HSE06 gives monoclinic Y3LaTe4F4 (space group No. 10) a calculated energy band gap of 1.0 eV.
r²SCAN gives NbNi2Sn (space group Fm-3m) an average volume per atom of 15 Å³/atom. As measured, it has a volume of 14.58 Å³/atom (diffraction).
HLE17 predicts that AgGa2BiSe2 (space group I-4m2) has a D(E) averaged from about 0.2 eV below to about 0.2 eV above E_F of 0.075 states/eV per atom.
mBEEF predicts that tetragonal Mg2Ba2P2O (space group No. 139) has an average volume per atom of 22 Å³/atom.
HSE06 predicts that o-MAX AlMo2TiC2 has a lowest ω_opt(Γ) (< 0 if imaginary) of 71.24 cm^-1.
optB86b-vdW gives hexagonal V4WC5 (space group No. 187) a D(E) averaged from about 0.2 eV below to about 0.2 eV above E_F of 0.948 states/eV per atom.
r2SCAN+D4 predicts that monoclinic CuC4N2H4Cl2 (space group No. 12) (external pressure of 3 GPa) has a magnetic moment of 0.1 μB/atom.
HSEsol+SOC gives tetragonal AlHfSc (space group No. 129) a D(E) averaged from about 0.2 eV below to about 0.2 eV above E_F of 0.679 states/eV per atom.
r²SCAN predicts that epsilon1-Cu3Ge (space group Pmmn) (-0.75% biaxial strain in the (001) plane) has a D(E) averaged from about 0.2 eV below to about 0.2 eV above E_F of 0.268 states/eV per atom, an energy relative to the unstrained structure of 0.843 meV atom⁻¹ and an average in-plane normal stress (+ tensile, − compressive) of -1.335 GPa.
r2SCAN+rVV10 predicts that Hf3Se3S2Te (space group P1) has an average volume per atom of 26 Å³/atom.
TM gives BaAg2SiSe4 (space group I222) a CBM effective mass of 0.20 m_0.
PBEsol gives wolframite-type InVO4 (space group P2/c) (+1.5% biaxial strain in the (100) plane) a lowest ω_opt(Γ) (< 0 if imaginary) of 82.94 cm^-1, an orientationally averaged electronic relative permittivity ε_r,∞ of 6.987 and a long-wavelength index of refraction (isotropic average) of 2.643.
r²SCAN predicts that hexagonal AlPd2Hf (space group No. 194) has an average volume per atom of 17 Å³/atom.
r²SCAN gives tetragonal RhZrHf2 (space group No. 123) an average volume per atom of 20 Å³/atom.
TASK predicts that rhombohedral aluminum nitride (space group No. 160) (-1.6% [0001] uniaxial strain) has a calculated energy band gap of 5.2 eV. Experiment gives unstrained AlN (hexagonal, P63mc) a band gap of 6.28 eV (0 K).
vdW-DF3-opt1 predicts that orthorhombic HfSiGe2O8 (space group No. 47) has a CBM effective mass of 0.35 m_0.
HSE06 gives cubic InOsBa2O6 (space group No. 225) (remark: not the ground state) a lowest ω_opt(Γ) (< 0 if imaginary) of 57.55 cm^-1.
r²SCAN gives CdS (space group R3m) (+2.25% biaxial strain in the (0001) plane, other dimensions held) a lowest ω_opt(Γ) (< 0 if imaginary) of 31.65 cm^-1.
HSE06+D3(BJ) gives P2Te3 (space group C2/m) an average volume per atom of 25 Å³/atom.
PBEsol predicts that tetragonal B3As2Sb (space group No. 119) ((001) biaxial strain, ε = +1%) has an average volume per atom of 15 Å³/atom.
EAM (force field) gives W5Au (space group Cmmm) a bulk modulus of 267 GPa.
HSE06 gives tetragonal PtRu2W (space group No. 123) a D(E) averaged from about 0.2 eV below to about 0.2 eV above E_F of 0.303 states/eV per atom and an average Fermi velocity of 7.129 10⁵ m/s.
PBEsol+SOC gives hexagonal PtIrGe (space group No. 189) a D(E) averaged from about 0.2 eV below to about 0.2 eV above E_F of 0.772 states/eV per atom.
HSE06 predicts that monoclinic TiW2C2Si (space group No. 8) has a calculated energy band gap of 0.0 eV.
r²SCAN gives TaRu5Si4 (space group P4/mmm) (-1.5% biaxial strain in the (110) plane) a D(E) averaged from about 0.2 eV below to about 0.2 eV above E_F of 0.329 states/eV per atom and an average in-plane normal stress (+ tensile, − compressive) of -6.405 GPa.
r2SCAN+rVV10 gives Nb5VC6 (space group P-3m1) a calculated energy band gap of 0.0 eV.
PBEsol gives CsZnInBr2Cl4 (space group C2) a formation energy from the elements of -1.3 eV atom⁻¹.
r²SCAN predicts that tetragonal SnCdAg2S4 (space group No. 121) has an average volume per atom of 25 Å³/atom.
MACE-MPA-0 (machine-learned potential) predicts that tetragonal MoHfZr (space group No. 107) has a VRH shear modulus G of 31.02 GPa, an E_Hill of 85.49 GPa, an elastic stiffness coefficient c11 of 185.8 GPa, an elastic stiffness coefficient c12 of 91.31 GPa, an elastic stiffness coefficient c13 of 86.52 GPa and an elastic stiffness coefficient c33 of 153.8 GPa.
rSCAN gives orthorhombic ZrY2P3 (space group No. 69) a D(E) averaged from about 0.4 eV below to about 0.4 eV above E_F of 0.267 states/eV per atom.
PBEsol predicts that gray As (space group R-3m) has a density of 5.953 g/cm3, an average distance from each atom to its closest neighbor of 2.538 angstrom, a lattice constant a of 3.788 angstrom, a c-axis length of 10.09 angstrom and a mean distance d_avg of the 6 nearest atoms from the As site of 2.777 angstrom. In experiments on it, the density is 5.78 g/cm³ (gray, 298 K) and a = 3.76, c = 10.548 Å (α (metallic, rhombohedral), 299 K).
OFR2 gives monoclinic SbTe5 (space group No. 10) ((001) biaxial strain, ε = +3%) an average volume per atom of 32 Å³/atom.